DFT results

We ran r2SCAN on monoclinic Eu3(BO3)2 [#15] and found that its bulk modulus is 87 GPa. When rhombohedral Cs2Zr(BO3)2 [#166] is calculated with HSE06, the computed band gap is 5.19 eV. When the (221) surface of KPb3Te4 [Cmmm] (another cut) is calculated with r²SCAN+rVV10, the surface energy is 0.36 J/m2. We ran r2SCAN on the (210) surface of TaBe12 [I4/mmm] and found that its surface energy is 2.64 J/m2. We ran r²SCAN+rVV10 on kesterite Cu2ZnGeTe4 and found that its density is 6.01 g/cm³, its energy above competing phases is 10 meV/atom and its cohesive energy is 3.19 eV/atom. In experiments on Cu2ZnGeTe4 (stannite, I-42m), the density is 6.067 g/cm³ (300 K, X-ray). When CoAu2O5 [C2] is calculated with r2SCAN, the energy of formation is -0.32 eV/atom. We ran r2SCAN on the (170) surface of Zr2CuGe4 [Cmcm] and found that its work function is 4.31 eV. When triclinic Bi24NbSb7Te48 [#1] is calculated with r²SCAN+rVV10 (remark: the magnetic order is undecided), the largest atomic moment is 1.25 μB, the magnetisation is 0.01 T and the lead of parallel spins over the best other order is 0.0 meV per magnetic atom. When orthorhombic Ag2GeTe2Se [#44] is calculated with r²SCAN+rVV10, the net moment is 0.00 μB/atom. We ran HSE06 on Sr6ScGa(BO3)6 [R-3] and found that its computed band gap is 6.67 eV. We ran r2SCAN on tetragonal OsBe4Cd3Sn8P16 [#82] and found that its density is 4.70 g/cm³, its energy above competing phases is 112 meV/atom, its cohesive energy is 3.50 eV/atom and its states at Fermi level is 0.13 per eV per atom. When a hexagonal HoPdAl(11-21) slab is calculated with r2SCAN, the adsorption energy of F by r2SCAN is -2.803 eV. We ran r²SCAN+rVV10 on Na24Er7SbBr48 [P-1] and found that its bulk modulus is 22 GPa. When tetragonal MgHg2CdTe4 [#121] is calculated with r2SCAN, the shear modulus is 14 GPa and the Young's modulus is 37 GPa. We ran r²SCAN+rVV10 on Aurivillius-phase SBT [#36] and found that its density is 8.84 g/cm³, its energy above competing phases is -25 meV/atom and its cohesive energy is 6.18 eV/atom. Experiment gives it a density of 8.785 g/cm³ (orthorhombic layered perovskite, theoretical density from lattice constants). We ran r²SCAN+rVV10 on rhombohedral CaHfN2 [#166] and found that its net moment is 0.00 μB/atom. When rhombohedral Li6Mg [#148] is calculated with r²SCAN+rVV10, the computed band gap is 0.00 eV. When the (10-1) surface of alpha-SrSiO3 [C2/c] is calculated with r²SCAN+rVV10, the semilocal electron affinity is 2.00 eV and the semilocal ionisation energy is 7.25 eV. We ran r²SCAN+U+rVV10 on tetragonal TiSnO3 and found that its volume is 12.9 Å³/atom. When Zn2Sn3O8 [C2/m] is calculated with r2SCAN, the volume is 12.3 Å³/atom. When orthorhombic CsCuZrSe3 [#63] is calculated with r²SCAN+rVV10, the volume is 26.4 Å³/atom. Measurements on it find a volume of 26.32 Å³/atom (153 K, diffraction). We ran r2SCAN on a NaCl-type neodymium bismuthide(100) slab and found that its work function is 3.91 eV. We ran r²SCAN with spin-orbit coupling, by independent particles and with the shift to HSE06's gap on cinnabar-type mercuric selenide (gap: HSE06, wavelength: 589, thickness: 500) and found that its spread of the onset of absorption between polarisations with spin-orbit coupling is 0.01 eV, its absorption coefficient at 589 nm with spin-orbit coupling is 3.30 per μm, its limiting solar efficiency of a film 500 nm thick with spin-orbit coupling is 25.4 % and its electronic permittivity by independent particles with spin-orbit coupling is 9.82. When CaLa2O2 [I4/mmm] is calculated with r2SCAN, the elongation of the equilibrium shape is 1, the flatness of the equilibrium shape is 1.27, the mean surface energy of the equilibrium shape is 0.49 J/m², the formation energy of a 5 nm particle is -2.301 eV per atom and the sphericity of the equilibrium shape is 0.88.